- rock-salt EuS (Fm-3m, #225): AM05 transverse optical phonon frequency at the Γ point 216 cm-1 [lab value: zone-centre TO phonon 178 cm⁻¹ (300 K)]
- Ce1 O4 P1 (P21/c, #14): PBE+D3 volume per atom 12.6 Å³ per atom [lab value: volume 12.45 Å³/atom (diffraction)]
- rock-salt YbSe: GGA-PBEsol G_iso 44.5 GPa, polycrystalline Young's modulus E 107 GPa, polycrystalline Poisson's ratio ν 0.199, C11 160 GPa, C12 8.7 GPa, C13 8.7 GPa
- As1 Se2 Tl1 (P21/c, #14): HSE06, corrected for spin-orbit coupling (remark: it relaxed far from the starting structure) theoretical smallest valence-to-conduction band separation at the same k-point 1.75 eV
- TaCl3 (C2/m): r2SCAN+rVV10 unit cell dimension a 6.142 angstrom, b 9.821 angstrom, lattice constant c 6.362 angstrom, β 106.49 °
- B2 H4 O4 (P21/c, #14): revPBE (remark: it relaxed far from the starting structure) theoretical band gap 5.03 eV
- V6O13 (C2/m): r2SCAN+rVV10 energy of cohesion 6.14 eV per atom
- Tl2O (R-3m): revTPSS unit cell dimension a 3.506 angstrom, lattice constant c 38.089 angstrom [lab value: a = 3.516, c = 37.84 Å (anti-CdI2 polytype, rhombohedral)]